{"formula": "SiGe", "sg": "P-6m2", "measured": "Si0.5Ge0.5 (alloy, amorphous): optical gap 1.45 eV (film, hydrogenated a-Si,Ge:H, about 50 at.% Ge, glow discharge, Tauc plot)", "xc": "HSE", "calculated band gap [eV]": 0.7}
{"formula": "Ga6Sb5N", "sg": "P31m", "xc": "HSE", "calculated band gap [eV]": 0.0}
{"formula": "Al4Ag", "sg": "R-3m", "xc": "OFR2", "calculated band gap [eV]": 0.0}
{"formula": "GaNbO4", "sg": "I41md", "xc": "HSE", "calculated band gap [eV]": 3.4}
{"formula": "Ga2BAlN3As", "sg": "Pm", "xc": "DD-r²SCANH+SOC", "calculated band gap [eV]": 1.3}
{"formula": "RbKNaP", "sg": "F-43m", "xc": "r²SCAN", "calculated band gap [eV]": 1.5}
{"formula": "RbLiTlSb", "sg": "R3m", "xc": "HSE", "calculated band gap [eV]": 0.7}
{"formula": "TlPS3", "sg": "Immm", "case": "lattice fixed to that of CsPS3", "xc": "revPBE0", "calculated band gap [eV]": 3.7}
{"formula": "Ga3InN4", "sg": "R3m", "measured": "Ga3InN4 (alloy, P63mc): band gap 2.55 eV (film, 105 nm, 295 K, optical transmission)", "xc": "DD-RSH-CAM", "calculated band gap [eV]": 1.9}
{"formula": "SnTiSr4O8", "sg": "C2/m", "xc": "HSE", "calculated band gap [eV]": 5.0}
{"formula": "Sn3S2Se", "sg": "Immm", "xc": "WC", "calculated band gap [eV]": 0.0}
{"formula": "Nb2PdS4Se2", "sg": "C2/m", "xc": "HISS", "calculated band gap [eV]": 0.0}
{"formula": "moissanite-6H (SiC)", "case": "(0001) plane strained biaxially by +0.8%", "measured": "unstrained SiC (6H, P63mc): band gap 3.0 eV (indirect)", "xc": "evGW0@PBEsol", "calculated band gap [eV]": 2.9}
{"formula": "Ge5SSe2Te2", "sg": "R3m", "case": "(0001) plane strained biaxially by -1%", "xc": "TPSS", "remark": "doubtful: the gap is so narrow that the bands may be crossed or inverted", "calculated band gap [eV]": 0.0}
{"formula": "AgCNS", "sg": "Pnnm", "measured": "AgCNS (C2/c): band gap 3.4 eV (powder, nanostructure, diffuse reflectance)", "xc": "mTASK", "calculated band gap [eV]": 4.0}
{"formula": "Li5PSe", "sg": "P4/mmm", "xc": "HSE", "calculated band gap [eV]": 2.0}